Calculated properties

triclinic MgAl3SiP5 (P1) was studied in DFT-r2SCAN, where its volume equals 20.7 Å³ per atom. Within HSE06+D3, SrBi2Te4 (R-3m) is found to have a volume of 34.0 Å³ per atom. Within DFT-r2SCAN, tetragonal W2Tc5Ge2 (I4/mmm) is found to have a volume of 14.5 Å³ per atom. K6MgBr2Cl6 (Fm-3m) was studied in DFT-r2SCAN, where its volume equals 33.3 Å³ per atom. Within DFT-r2SCAN, rhombohedral Li3Cu3Ta2Te8 (R3m) is found to have a volume of 30.1 Å³ per atom. Within DFT-r2SCAN, hexagonal Hf3Ta2CuSn3 (P63/mcm) is found to have a volume of 19.3 Å³ per atom. YScGaSbO7 (Imma) was studied in DFT-r2SCAN, where its volume equals 11.5 Å³ per atom. orthorhombic RaCdSiS4 (Ama2) was studied in r2SCAN+rVV10, where its volume equals 26.9 Å³ per atom. In the lab, CaGe2O5 (P1) shows a volume of 11.28 Å³/atom (diffraction). orthorhombic CaGe2O5 was studied in DFT-r2SCAN, where its volume equals 10.8 Å³ per atom. Within r2SCAN+rVV10, monoclinic Sc3Se4 (C2/m) is found to have a volume of 22.6 Å³ per atom. Within r2SCAN+rVV10, rhombohedral AlSi8As (R3m) is found to have a volume of 20.6 Å³ per atom. monoclinic Li2CuO3 (C2/m) was studied in r2SCAN+U, where its volume equals 8.3 Å³ per atom. Within DFT-r2SCAN, orthorhombic SrCa3Si4 (Pmm2) is found to have a volume of 24.7 Å³ per atom. orthorhombic Na2SrTa2Nb2O8 (Amm2) was studied in DFT-HSE06, where its volume equals 12.0 Å³ per atom. Experimentally, SnTe3O8 (Ia-3) has a volume of 14.42 Å³/atom (diffraction). Within DFT-HSE06, cubic SnTe3O8 (Ia-3) is found to have a volume of 15.2 Å³ per atom. Mg2NiCuSnSb (R3m) was studied in r2SCAN+rVV10, where its volume equals 18.8 Å³ per atom. Within r2SCAN+rVV10, MgHgZn2Se4 (I-42m) is found to have a volume of 24.8 Å³ per atom. Within DFT-r2SCAN, cubic HgCdIn4Se8 (F-43m) is found to have a volume of 26.9 Å³ per atom. Within DFT-r2SCAN, rhombohedral CaMgHf3C2O3 (R3m) is found to have a volume of 12.1 Å³ per atom. When Bi4Ti3O12 (Fmmm) is measured, the volume is 12.97 Å³/atom (diffraction). Within DFT-r2SCAN, orthorhombic bismuth titanate (Aea2) is found to have a volume of 12.9 Å³ per atom. Within r2SCAN+rVV10, inverse perovskite Ti3InN is found to have a volume of 14.7 Å³ per atom. Within r2SCAN+rVV10, zincblende aluminum phosphide (F-43m) is found to have a volume of 20.5 Å³ per atom. Cu5Zn4Al (R-3m) was studied in DFT-r2SCAN, where its volume equals 12.5 Å³ per atom. monoclinic BiSb3SiTe3 (C2/m) was studied in r2SCAN+rVV10, where its volume equals 33.5 Å³ per atom.